With r2SCAN0, we obtain for C6H18Cr2N12 (space group R-3) a computed energy band gap of 6.07 eV. Calculations on C4H5N3O5 (space group P-1) with HSE06+D3(BJ) yield a minimum optical phonon frequency ω_min at the Γ point (imaginary modes negative) of 62.54 cm-1. Calculations on MgMn2O5Sn2 (space group Cm) with HISS (remark: not the ground state) yield a total magnetic moment per atom of 1.00 μB per atom. Calculations on Ni5Sn2 (space group P4/mmm) (on the lattice of Pt5Sn2) with MACE-MPA-0 (machine-learned potential) yield a bulk elastic modulus of 20 GPa. Calculations on FeGeNi2 (space group Fm-3m) with EV93 yield a N(E) within ~0.2 eV of EF of 0.661 states/eV per atom, an avg. Fermi velocity vF of 3.897 10⁵ m/s, a spin polarisation near the Fermi level of -32.48 % and a largest on-site spin moment of 2.828 μB. Calculations on Ce2Ir3PdSi4 (space group P-4m2) with PBEsol yield a N(E) within ~0.2 eV of EF of 1.048 states/eV per atom, a spin polarisation near the Fermi level of 11.70 %, a G_VRH of 58.48 GPa, an E_VRH of 158.0 GPa, an elastic stiffness constant C11 of 245.5 GPa and an elastic stiffness constant C12 of 117.5 GPa. Calculations on Sn3Bi2Se3Te3 (space group C2/m) (+2% biaxial strain in the (010) plane) with HSE06 yield a N(E) within ~0.4 eV of EF of 0.211 states/eV per atom. With vdW-DF-cx, we obtain for I6In2RbY (space group R3) a harmonic average of the effective mass of holes over crystal directions of 0.894 m0. With r2SCAN+rVV10, we obtain for C2N2S2Sn (space group P-1) a volume of 19.3 Å³ per atom. Measurements on it find a volume of 19.85 Å³/atom (diffraction). Calculations on C2CoNi4RuZn2 (space group I4/mmm) with PBEsol yield a ΔHf of -0.07 eV/atom. With LDA (VWN), we obtain for Ni4CoAl5 (space group P4/mmm) (on the lattice of Ni4AgAl5) a N(E) within ~0.2 eV of EF of 0.496 states/eV per atom. With TASK, we obtain for Bi2O6Se (space group Ccce) a median photon energy hν for optical transitions of 8.116 eV. With PBEsol, we obtain for RbFeF6 (space group R-3m) (spins parallel) a lattice constant a of 7.580 angstrom, a unit-cell parameter c of 7.375 angstrom, a density of 3.466 g/cm^3 and a mean NN distance of 1.911 angstrom. With r2SCAN, we obtain for scotlandite (O3PbS) (applied [010]–[100] shear of +1.2%) a harmonic average of the effective mass of holes over crystal directions of 2.450 m0, an energy relative to the unstrained structure of 0.178 meV/atom and a shear stress τ of 0.318 GPa. Calculations on Pb2S4SnZn (space group Pm) with PBEsol yield a volume of 26.9 Å³ per atom. With optPBE-vdW, we obtain for VCu (space group P4/mmm) (on the lattice of VPt) a N(E) within ~0.2 eV of EF of 1.425 states/eV per atom and an avg. Fermi velocity vF of 3.067 10⁵ m/s.